Calculated properties

Compound	Symmetry	Case	Functional	Theoretical band gap [eV]	measured
Ba4Au2BiP	Pmmm, #47	[001], [010] shear strain component = +2.25%	HLE17	0.4	-
LaZnGa3	I-4m2, #119	[100], [001] shear strain component = +3.6%	AM05	0.0	-
SrPb2SnTe4	P4/mmm, #123	[110], [001] shear strain component = +1.5%	HSE12	1.1	-
C8H6BrN	P-1, #2	-	r²SCANh	4.4	-
KCdCl2Br	P4/mmm, #123	-	TASK	3.0	-
SnPb5O8	P-1, #2	-	PBE0	4.2	-
Ag6AsPS6	R3, #146	at 1.5 GPa	HSE06@PBE	1.8	-
Pt3ZrTeSe7	P3m1, #156	uniaxial [11-20] strain of +3%	LDA	0.0	-
Mn2PdAl3	P4/mmm, #123	without spin polarization	LDA	0.0	-
In2Ge2O7	Fd-3m	+1.5% biaxial strain in the (111) plane	HSE06	3.0	unstrained In2Ge2O7 (C2/m): band gap = 4.43 eV
Ba2TlNbO6	Fm-3m, #225	-	r²SCANh	3.6	-
PbTe	P63/mmc, #194	starting prototype: wurtzite	HSE06	1.5	PbTe (rock salt, Fm-3m): band gap = 0.19 eV (4 K, earlier experiment)
Zr3TiO8	P-43m, #215	at 7.5 GPa	DD-r²SCANH	5.6	-
LuBiAl2O6	P4/mmm	-	HSE06	4.2	-
La2ScInO6	C2/m	-	HSE06	5.7	-
C4N5S3	P-1, #2	at 1.5 GPa	HSE06+D3(BJ)	0.0	-